When RuAl2 in Fddd is calculated with r2SCAN+rVV10//rev-vdW-DF2, the enthalpy of formation is -0.8 eV atom⁻¹. We ran RPBE//rev-vdW-DF2 on hexagonal ZrP in P63/mmc (remark: not checked against measurements) and found that its enthalpy of formation (from solid Zr and black phosphorus) is -1.4 eV atom⁻¹. We ran rev-vdW-DF2 on cubic MoZn₇ in Fm-3m (remark: not checked against measurements) and found that its enthalpy of formation is 0.0 eV atom⁻¹. When D022 Al₃Ti is calculated with r2SCAN+rVV10//rev-vdW-DF2, the enthalpy of formation is -0.4 eV atom⁻¹. Measurements on it find a formation enthalpy of -34 kcal/mol. When tetragonal Mo₃B₂ in P4/mbm is calculated with r2SCAN+rVV10//rev-vdW-DF2 (remark: not checked against measurements), the enthalpy of formation is -0.4 eV atom⁻¹. We ran DFT-r2SCAN on hexagonal MoP in P-6m2 and found that its enthalpy of formation is -0.7 eV atom⁻¹. We ran optB88-vdW//rev-vdW-DF2 on MoAl12 in Im-3 and found that its enthalpy of formation is -0.1 eV atom⁻¹. We ran RPBE//rev-vdW-DF2 on hexagonal HfCl₃ in P6₃/mcm (remark: not checked against measurements; has imaginary modes; open d shells are described poorly without a U) and found that its enthalpy of formation is -1.6 eV atom⁻¹. As measured, HfCl3 (phase not stated) has a formation enthalpy of -778 kJ/mol. When orthorhombic WOI₃ in Pnnm is calculated with rev-vdW-DF2 (remark: not checked against measurements; open d shells are described poorly without a U), the enthalpy of formation (from solid W and O₂ gas and I₂ gas) is -0.9 eV atom⁻¹. We ran rev-vdW-DF2 on Pd2N in Pnnm (remark: not checked against measurements; counts from a falsely ferromagnetic state of an element; has imaginary modes) and found that its enthalpy of formation is 0.6 eV atom⁻¹. We ran rev-vdW-DF2 on hexagonal AlB₂ in P6/mmm (remark: not checked against measurements) and found that its enthalpy of formation is 0.0 eV atom⁻¹. Experimentally, it has a formation enthalpy of -67 kJ/mol (hexagonal). We ran rev-vdW-DF2 on β-brass (CuZn) (remark: not checked against measurements; has imaginary modes) and found that its enthalpy of formation is -0.1 eV atom⁻¹. In experiments on CuZn (Pm-3m), the formation enthalpy is -23.9 kJ/mol, or -0.124 eV/atom. We ran RPBE//rev-vdW-DF2 on monoclinic MoBr₄ in C2/m (remark: not checked against measurements; open d shells are described poorly without a U) and found that its enthalpy of formation (from solid Mo and Br₂ gas) is -0.5 eV atom⁻¹. We ran RPBE//rev-vdW-DF2 on RuAl6 in Cmcm (remark: has imaginary modes) and found that its enthalpy of formation is -0.3 eV atom⁻¹. We ran r2SCAN+rVV10//rev-vdW-DF2 on anti-NiAs-type MoH (remark: not checked against measurements) and found that its enthalpy of formation is 0.0 eV atom⁻¹. When hexagonal Ta₂N in P-31m is calculated with rev-vdW-DF2 (remark: not checked against measurements), the enthalpy of formation is -1.0 eV atom⁻¹. As measured, Ta2N (P-31m) has a formation enthalpy of -270.7 kJ/mol, or -0.9352 eV/atom (298.15 K, combustion bomb calorimetry). When rhombohedral CoF₃ in R-3c is calculated with rev-vdW-DF2 (remark: not checked against measurements; open d shells are described poorly without a U), the enthalpy of formation is -1.8 eV atom⁻¹. Measurements on CoF3 (hexagonal, R-3c) find a formation enthalpy of -789.9 kJ/mol (298 K). When CuAl2-type Mo₂B is calculated with rev-vdW-DF2 (remark: not checked against measurements), the enthalpy of formation is -0.3 eV atom⁻¹. When it is measured, the formation enthalpy is -106.8 kJ/mol (tetragonal). When triclinic TaI₄ in P-1 is calculated with RPBE//rev-vdW-DF2 (remark: not checked against measurements), the enthalpy of formation (from solid Ta and I₂ gas) is -0.4 eV atom⁻¹. We ran rev-vdW-DF2 on monoclinic V₆O₁₃ in C2/m (remark: not checked against measurements; open d shells are described poorly without a U) and found that its enthalpy of formation is -2.5 eV atom⁻¹. As measured, it has a formation enthalpy of -2.424 eV/atom (298 K). We ran PBEsol on r2SCAN geometries on W2C in P-31m and found that its enthalpy of formation (against diamond) is -0.1 eV atom⁻¹. When C40 TaSi₂ is calculated with RPBE//rev-vdW-DF2, the enthalpy of formation is -0.5 eV atom⁻¹. Experiment gives it a formation enthalpy of -117 kJ/mol (298 K). We ran optB88-vdW//rev-vdW-DF2 on rhombohedral B₄C (remark: not checked against measurements) and found that its enthalpy of formation is -0.1 eV atom⁻¹. Experimentally, it has a formation enthalpy of -17.1 kcal/mol (298 K). We ran RPBE on rescaled r2SCAN geometries on TiAl in P4/mmm (remark: run without spin, though r2SCAN would give the crystal moments) and found that its enthalpy of formation is -0.4 eV atom⁻¹. Measurements on TiAl (δ) find a formation enthalpy of -73.9 kJ/mol.